Simulation summary

According to HSE, BaSrPt2Te2 (space group Imm2) has a volume of 27.7 Å³/atom.
At the SCAN+rVV10 level, Ta2HfSi2 (space group No. 127) shows a volume of 15.9 Å³/atom.
According to GGA-PBEsol, Ta3TiCo12 (space group Immm) has a volume of 11.7 Å³/atom.
At the PET-MAD-S 1.6 (machine-learned potential) level, HgCd4S3Se2 (space group No. 160) shows a volume of 26.9 Å³/atom.
According to r²SCAN, AlZrHf4 (space group No. 174) has a volume of 21.3 Å³/atom.
According to GGA-PBEsol, Zn2Au2ScSr (space group No. 12) has a volume of 20.9 Å³/atom.
According to MACE-MPA-0 (machine-learned potential), Ir2Mg (space group No. 194) has a volume of 16.3 Å³/atom. As measured, it has a volume of 16.17 Å³/atom (diffraction).
At the GGA-PBEsol level, VW (space group Cmmm) shows a volume of 14.3 Å³/atom.